Simulation summary

HfSnO4 (Cmmm) | PBEsol (remark: doubtful: it includes the strain energy of another functional's geometry) | formation enthalpy -2.69 eV atom⁻¹
MoGaAs (Fmm2), neutral Mo vacancy defect, 27-atom supercell at +0.8% equibiaxial strain parallel to (110), pure elements as reservoirs | PBEsol | E_form 1.94 eV
SrRuO3 (Imma), N substitutional on O (5-fold site), 1 in every 18 substituted | PBEsol | substitution energy 2.15 eV
CrFeTe2 (Imm2), (010) surface plane, 5.7 Å thick film | PBE | surface energy 0.68 J/m^2
olivine-type MgAl2S4, neutral Mg vacancy defect, supercell of 28 atoms | r2SCAN0 (remark: doubtful: the moment doesn't fit the electron count, so bands are partly filled on this k-mesh) | calculated largest gap near E_F 3.575 eV | calculated electronic gap between occupied and empty levels 0.000 eV | total magnetization of the cell 1 μ_B | maximum spin magnetic moment on a single atom 0.239 μ_B; vs lab value: undoped MgAl2S4 (Pnma): band gap = 4.14 eV (single crystal, 300 K, optical energy gap)
In4NP2As (R3m), (11-20) surface, 8.2 Å film | LDA (remark: doubtful: it includes the strain energy of another functional's geometry) | surface energy 0.61 J/m^2
InGa2PSb2 (P3m1) | WC | mean density of states in a window of roughly ±0.4 eV centred on E_F 0.113 states/eV per atom
Y2GaAlN4 (P2/m) | r²SCAN | calculated largest gap near E_F 1.514 eV | calculated electronic gap between occupied and empty levels 1.514 eV
GeSi7 (R3m), Ga substitutional on Si (site 1 of 7), 1 in every 28 substituted | LAK (remark: doubtful: it includes the strain energy of another functional's geometry) | substitution energy 0.58 eV
LaIrGe3 (I4mm), (100) surface, 6.7 Å film | PBE | workfunction 4.02 eV
Ta3CN2 (Amm2), (010) surface plane, 13.8 Å thick film | PW91 | workfunction 4.55 eV
Mg2ZnO3 (I4/mmm), (001) surface, 6.3 Å film | r²SCAN | valence band maximum below the vacuum level 4.75 eV
TaSi3C4 (P3m1) | PBE (remark: doubtful) | mean density of states in a window of roughly ±0.4 eV centred on E_F 0.227 states/eV per atom
GeSb2Te4 (R3m), 2D sheet, thickness 1 layer | LDA | cleavage energy 0.33 J/m^2
Cu2Al3, (010) film, about 9 Å thick ({331} on the underlying cubic axes), with Sn for the outermost Al | PBEsol | average nearest-neighbour interatomic distance 2.551 Å | thickness between the outermost atoms 8.776 Å | substituent–host nearest-neighbor distance in the film 2.735 Å
Be2GaTi3 (P-3m1), neutral Ga-on-Be antisite defect, 36-atom supercell, referenced to the pure elements | r²SCAN | E_form -0.35 eV